First-principles data

Al2CS in I-42d
functional: DFT-r2SCAN
theoretical band gap: 2.07 eV

bixbyite-type ferric oxide
functional: r2SCAN+U
lead of the lowest order, collinear or not, over parallel spins: 126 meV per magnetic atom

LaRhTe (lanthanum rhodium telluride) in F-43m
functional: r2SCANh
theoretical band gap: 1.32 eV

Ca3V2O8 (calcium orthovanadate) in C2/m
functional: DFT-r2SCAN
formation energy: -3.08 eV per atom
measured: Ca3V2O8 (R3c): formation enthalpy = -3782.5 kJ/mol (298 K)

ZnIn2SnP4 (zinc indium tin phosphide) in I-42m, (101) slab
functional: DFT-r2SCAN
surface energy: 0.84 J/m²

Ba2P7Cl in P2_1/m
functional: DFT-r2SCAN
formation energy: -0.99 eV per atom

Ca2CuNiN2 (calcium copper nickel nitride) in Pmmm
functional: DFT-r2SCAN
density: 4.29 g/cm³
energy above competing phases: 2 meV/atom
cohesive energy: 4.42 eV/atom
states at Fermi level: 0.22 per eV per atom

CoGa2O4 (cobalt gallate) in Fd-3m
functional: DFT-r2SCAN
density: 6.01 g/cm³
energy above competing phases: -9 meV/atom
cohesive energy: 4.95 eV/atom

CaSc2O4 (calcium scandate) in Pnma
functional: DFT-r2SCAN
density: 3.93 g/cm³
energy above competing phases: -16 meV/atom
cohesive energy: 6.75 eV/atom
measured: density = 3.89 g/cm³

CsBrO4 (cesium perbromate) in I4_1/amd
functional: r2SCAN+rVV10
magnetic moment: 0.00 μB per atom

BaZnOS in Cmcm
functional: r2SCAN+rVV10
volume: 19.2 Å³ per atom
measured: volume = 19.47 Å³/atom (240 K, diffraction)

LuNiC2 (lutetium nickel carbide) in Amm2, (211) slab, no spin
functional: DFT-r2SCAN
surface energy: 1.86 J/m²